r2SCAN meta-GGA gives NbSnBaN3 (No. 129) a magnetic moment of 0.00 μB/atom.

r2SCAN meta-GGA gives NbHfMgLiO6 (No. 146) a density of 6.00 g/cm³, an energy above competing phases of 38 meV/atom and a cohesive energy of 6.42 eV/atom.

r2SCAN meta-GGA predicts that Mo2SrO7 (No. 1) (spin-paired calculation) has a formation energy of -2.46 eV/atom.

r2SCAN meta-GGA gives SrMn2GaAsO3 (I4mm) a magnetic moment of 0.00 μB/atom.

r²SCAN+U gives Li4Cu3NiO7F (R3m) a bulk modulus of 123 GPa.

r2SCAN meta-GGA predicts that Fe4NaN4 (No. 166) has a bulk modulus of 121 GPa.

r2SCAN meta-GGA predicts that AlMn3C (No. 221) has a shear modulus of 79 GPa and a Young's modulus of 193 GPa.

r²SCAN+rVV10 predicts that the (211) face of Sn2InAgAs4 (No. 82) has a surface energy of 0.69 J/m2.

r²SCAN+rVV10 predicts that ZnSnN2 (Pmc21) has a magnetic moment of 0.00 μB/atom.

r²SCAN+rVV10 predicts that Al2FeNiS5 (No. 10) has a largest atomic moment of 3.37 μB and a magnetisation of 0.00 T.

HSEsol predicts that BaS3 (P4bm) has a calculated band gap of 2.28 eV. Experiment gives BaS3 (P-421m) a band gap of 2.6 eV (film, 295 K, optical transmission).

r²SCAN+rVV10 gives Ba2Zn11Mn2As2Te6Se6 (P-4m2) a largest atomic moment of 3.93 μB, a magnetisation of 0.00 T and a lead of parallel spins over the best other order of -458 meV per magnetic atom.

r²SCAN+U gives GdFeO3-type VTmO3 a shear modulus of 91 GPa and a Young's modulus of 238 GPa.

HSE06 hybrid DFT predicts that MoCrO3 (No. 148) has a formation energy of -2.02 eV/atom.

r2SCAN meta-GGA predicts that the (111) face of InTiCo2 (No. 123) has a work function of 4.15 eV.

r²SCAN+rVV10 predicts that Pt3InAs5 (R3m) has a density of 9.72 g/cm³, an energy above competing phases of 313 meV/atom, a cohesive energy of 4.32 eV/atom and a states at Fermi level of 0.38 per eV per atom.

HSE06 hybrid DFT predicts that BePN2 (No. 41) has a calculated band gap of 4.09 eV.

r²SCAN+rVV10 gives RuAg3Cl6 (No. 5) a magnetic moment of 0.00 μB/atom.

r²SCAN+rVV10 gives Cu2TlSe2 (No. 164) a magnetic moment of 0.00 μB/atom.

r2SCAN meta-GGA predicts that CuAu-ordered InCuS2 has a shear modulus of 27 GPa and a Young's modulus of 73 GPa.

r²SCAN+U predicts that FeCuO3 (No. 148) has a shear modulus of 91 GPa and a Young's modulus of 239 GPa.

PBEsol+DMFT at 600 K with a fixed double counting, paramagnetic gives AlCr2Ti2C3 MAX phase (double counting: fixed, bands: pbesol, kelvin: 600) a paramagnet's gap by DMFT of 0.0 eV, a mass enhancement by DMFT of 1.61, an electronic heat capacity coefficient γ by DMFT, per formula unit of 18.3 mJ/(mol K²), a paramagnet's largest lasting local moment along one axis by DMFT of 0.67 μB and a largest instantaneous local moment along one axis by DMFT of 2.03 μB.

r2SCAN meta-GGA gives paramelaconite (Cu4O3) a magnetic moment of 0.00 μB/atom.

G0W0 with the Bethe-Salpeter equation (from r²SCAN) gives CsIBr2 (Pnma) a calculated optical gap by G0W0 and the Bethe-Salpeter equation of 2.67 eV, an energy of the lowest direct exciton by G0W0 and the Bethe-Salpeter equation of 2.69 eV and a calculated binding energy of the exciton that the optical gap counts of 1.62 eV.

PBEsol+DMFT at 600 K, paramagnetic gives Ru3O8 (No. 53) a mass enhancement by DMFT of 1.22, an electronic heat capacity coefficient γ by DMFT, per formula unit of 18.2 mJ/(mol K²), a largest instantaneous local moment along one axis by DMFT of 1.69 μB, a paramagnet's largest lasting local moment along one axis by DMFT of 0.32 μB and a paramagnet's gap by DMFT of 0.0 eV.

r²SCAN+rVV10 gives TaYF8 (No. 4) a calculated least direct gap of 5.97 eV.

r2SCAN meta-GGA gives Ti2Ag2O5 (No. 12) (spin-paired calculation) a formation energy of -2.29 eV/atom.

r2SCAN meta-GGA predicts that Ta3FeN6 (No. 1) has a magnetic moment of 0.09 μB/atom.

r²SCAN+DMFT at 600 K with a fixed double counting predicts that Nb4CrMn2Be6 (R-3m) (double counting: fixed, bands: r2scan, kelvin: 600) has a magnetic ions' share of the states at the poorer edge of the gap by DMFT, taken as 0 if there is no gap or a wide band sets it of 0.00 %.

HSE06 hybrid DFT gives Be5CaP4 (No. 10) a calculated band gap of 1.13 eV.

r2SCAN meta-GGA predicts that NbZrN3 (No. 161) has a bulk modulus of 216 GPa.

r2SCAN meta-GGA gives chalcopyrite ZnSiAs2 (No. 122) a magnetic moment of 0.00 μB/atom.